Simulation summary

Compound  Space group  Method  Result  experiment
WCoSi  P4122  r2SCAN  shear modulus 159 GPa; modulus of elasticity in tension 403 GPa  -
rutile IrO2  -  r²SCAN+rVV10  formation energy per atom -0.99 eV per atom  formation enthalpy -0.836 eV/atom (tetragonal)
HfONH  No. 62  r²SCAN+D4  total magnetic moment per atom 0.00 μB/atom  -
KMnSe2  No. 15  PBE  volume per atom 29.5 A^3/atom  -
M-type LuTaO4  -  the Bethe-Salpeter equation (on r²SCAN's bands)  BSE binding energy of the lowest singlet exciton 0.987 eV; energy separation from S1 to the first bright excitonic state 468 meV; energy of the first non-dark singlet exciton relative to the lowest singlet 0.000 meV; total oscillator strength of the first bright excitonic transition 0.86 per nm³; lowest bright exciton oscillator strength for optimally polarised light 2.6 per nm³; E(S1) − E(T1) 115.6 meV  -
thortveitite-type Cr2P2O7  -  r²SCAN+U  ρ 3.57 g cm⁻³; ΔE vs. competing phases 41 meV/atom  -
BaCu2Si2  P4/nmm  r2SCAN  total magnetic moment per atom 0.00 μB/atom  -
Cs2NaLuF6  Fm-3m  HSE06  calculated smallest valence-to-conduction band separation at the same k-point 9.17 eV  -
H2SO4  No. 15  r2SCAN  ρ 2.09 g cm⁻³; ΔE vs. competing phases -32 meV/atom; cohesive energy per atom 3.91 eV per atom  -
3C-SiC  F-43m  r²SCAN+rVV10  calculated smallest valence-to-conduction band separation at the same k-point 5.03 eV  smallest direct gap 6.0 eV (3C, 298 K)
TaNbCN  No. 160  r2SCAN  bulk modulus B 315 GPa  -
NbI3F2  No. 11  r²SCAN+D4  formation energy per atom -1.60 eV per atom  -
Cs2C3O7  No. 4  r2SCAN  formation energy per atom -1.64 eV per atom  -
K3MoReO8  No. 160  r2SCAN  total magnetic moment per atom 0.00 μB/atom  -
As  No. 65  PBE  volume per atom 20.6 A^3/atom  As (R-3m): volume 21.30 Å³/atom (4 K, diffraction)
ReOs3Si3As  No. 146  r²SCAN+rVV10  bulk modulus B 213 GPa  -